C4H8N10O6 (P-1): theory against experiment

Volume
- calculated, r²SCAN+rVV10: 9.48 Å³/atom
- measured: 9.88 Å³/atom (150 K, diffraction)